PET-MAD-S 1.6 (machine-learned potential) predicts that K3NaS2O8 (P-3m1) has a cell volume per atom of 14 A^3/atom. In experiments on it, the volume is 14.59 Å³/atom (diffraction).
GFN1-xTB (tight binding) gives Ga8P5As3 (Pm) (ε_biax = +1% in the (100) plane) a cell volume per atom of 23 A^3/atom.
PBE+D3(BJ) gives TiPt2Se6 (P-3m1) (ε_biax = -1.2% in the (0001) plane) a cell volume per atom of 20 A^3/atom.
r²SCAN gives MgZnSi2As4 (I-4) (uniaxial strain ∥ [110]: -2.4%) a cell volume per atom of 22 A^3/atom.
PW91 gives RuSi2 (Fm-3m) a cell volume per atom of 16 A^3/atom.
r²SCAN predicts that B2 YAg has a cell volume per atom of 24 A^3/atom. In experiments on it, the volume is 23.52 Å³/atom (diffraction).
GGA-PBE predicts that AlBN2 (R3m) (ε_biax = -1% in the (0001) plane) has a cell volume per atom of 8 A^3/atom.
DFT-LDA predicts that InAlTe3 (P63/mmc) has a cell volume per atom of 30 A^3/atom.
GGA-PBEsol gives Ti2CN (Pmmn) (uniaxial strain ∥ [100]: -0.8%) a cell volume per atom of 10 A^3/atom.
GGA-PBE predicts that LiNiGa (P-62m) has a cell volume per atom of 13 A^3/atom.
GGA-PBE predicts that Ti3Cr9Si4 (Pm) has a cell volume per atom of 12 A^3/atom.
PET-OMat-S (machine-learned potential) predicts that MgZnSi2N4 (Pc) (uniaxial strain ∥ [010]: +2.4%) has a cell volume per atom of 11 A^3/atom.